## Ta3Nb3Ir2 (space group R32)
PBEsol results
volume per atom: 16.7 A^3/atom

## RbLiGeF6 (space group P312)
PBEsol results
volume per atom: 15.6 A^3/atom

## Cu2Al2SeS3 (space group C2)
optB88-vdW results
volume per atom: 19.6 A^3/atom

## monoclinic Al<sub>4</sub>GaInN<sub>3</sub>P<sub>3</sub> (space group Cm), -3% uniaxial strain along [100]
r²SCAN+D4 results
volume per atom: 15.4 A^3/atom

## Ca3Zr2TiN6 (space group C2/m)
HSE06 results
volume per atom: 12.6 A^3/atom

## rhombohedral AlAuTe<sub>2</sub> (space group R-3m)
r2SCAN results
volume per atom: 29.7 A^3/atom

## K4PdPtS4 (space group Cm)
r2SCAN results
volume per atom: 24.9 A^3/atom

## Si4C3Ge (space group I-42m)
vdW-DF3-opt2 results
volume per atom: 12.6 A^3/atom

## CuIn2 (space group Fm-3m)
MS2 results
volume per atom: 20.2 A^3/atom

## orthorhombic CMgScSnTi (space group Pmmm), +0.75% uniaxial strain along [010]
SOGGA results
volume per atom: 16.5 A^3/atom

## orthorhombic AlAsBSb (space group Pmm2), +1.5% uniaxial strain along [001]
PET-OMat-S (machine-learned potential) results
volume per atom: 21.4 A^3/atom

## tetragonal Mg<sub>5</sub>PdSn (space group P4/mmm)
PBEsol results
volume per atom: 21.0 A^3/atom

## hexagonal AgBaBi (space group P-6m2)
SCAN results
volume per atom: 33.4 A^3/atom
experiment: AgBaBi (P63/mmc): volume = 32.39 Å³/atom (diffraction)

## Y5InN6 (space group P2/m)
r2SCAN results
volume per atom: 14.3 A^3/atom

## Hg2MgSSe2 (space group P3m1)
r²SCAN+SOC results
volume per atom: 27.0 A^3/atom

## rhombohedral Cr<sub>3</sub>MoNb<sub>2</sub> (space group R-3m)
PET-OMat-S (machine-learned potential) results
volume per atom: 14.9 A^3/atom

## tetragonal PdV (space group P4/mmm)
optB86b-vdW results
volume per atom: 13.8 A^3/atom

## monoclinic Br<sub>4</sub>CdCl<sub>2</sub>IrRb (space group C2), +2.4% biaxial strain in the (100) plane
PBEsol results
volume per atom: 32.9 A^3/atom

## RbLi2As (space group R-3m)
LDA results
volume per atom: 23.7 A^3/atom

## orthorhombic Al<sub>2</sub>N<sub>3</sub>Sc (space group Imm2)
r²SCAN+rVV10 results
volume per atom: 11.6 A^3/atom

## Hf2Zr2Co4ZnCd (space group C2)
PET-OMat-S (machine-learned potential) results
volume per atom: 16.3 A^3/atom

## monoclinic BrF<sub>3</sub>PdRbTl (space group Pm), +1% biaxial strain in the (001) plane
PBEsol results
volume per atom: 22.5 A^3/atom

## orthorhombic Ag<sub>2</sub>STe<sub>2</sub>Ti (space group Cmc2<sub>1</sub>)
PBEsol results
remark: doubtful: a reported test of magnetic order or of stability may not show what is said of it
volume per atom: 22.5 A^3/atom

## InGa2S2Se (space group Cm)
r²SCAN+D3(BJ) results
volume per atom: 24.8 A^3/atom

## hexagonal PdSb<sub>2</sub>Ti<sub>6</sub> (space group P-62m)
rMS-RPBEl results
volume per atom: 18.1 A^3/atom

## Cu2TeI2Br4 (space group P-1)
rVV10 results
volume per atom: 31.1 A^3/atom

## orthorhombic magnesium gallium oxide (MgGa<sub>2</sub>O<sub>4</sub>) (space group Cmcm)
MACE-MPA-0 (machine-learned potential) results
volume per atom: 9.7 A^3/atom

## rhombohedral tungsten(IV) sulfide (WS<sub>2</sub>) (space group R-3m)
HSE06+D3(BJ) results
volume per atom: 16.4 A^3/atom
experiment: WS2 (R3m): volume = 17.74 Å³/atom (diffraction)

## cubic Cl<sub>6</sub>CsFrTi (space group F-43m)
BEEF-vdW results
volume per atom: 34.1 A^3/atom

## monoclinic La<sub>2</sub>MgO<sub>6</sub>Zr (space group C2/m)
MACE-MPA-0 (machine-learned potential) results
volume per atom: 13.6 A^3/atom

## delafossite LaCuO2 (space group R-3m)
r²SCAN+D3(BJ)-ATM+SOC results
volume per atom: 18.0 A^3/atom
experiment: volume = 18.10 Å³/atom (diffraction)

## L10 NiPd
optB88-vdW results
volume per atom: 13.2 A^3/atom